When ordered Sc0.5In0.5N (P3m1) (+3.6% biaxial (0001) strain at constant perpendicular cell length) is calculated with GW (G0W0 from PBE), the theoretical bandgap is 1.75 eV.

When tungsten(IV) telluride (R3m) is calculated with vdW-DF2, the theoretical bandgap is 0.62 eV. In experiments on WTe2 (6-layer polytype, Pmn21), the band gap is 0.03 eV (film, doped, 2 layers, 10 K, ARPES).

We ran GW (G0W0 from PBEsol) on galena (lead monosulfide) (Fm-3m) and found that its theoretical bandgap is 0.77 eV. As measured, PbS (Fm-3m) has a band gap of 0.41 eV (powder, diffuse reflectance).

We ran PW91 on indium(II) telluride (Fm-3m) (external pressure of 2 GPa) and found that its theoretical bandgap is 0.00 eV. In experiments on InTe (I4/mcm) at ambient pressure, the band gap is 0.22 eV (polycrystal, optical absorption).